Benchmark for Ta2O5 (Pmmm)

Volume
- experiment: 12.73 Å³/atom (diffraction)
- calculated, DFT (r2SCAN): 13.04 Å³/atom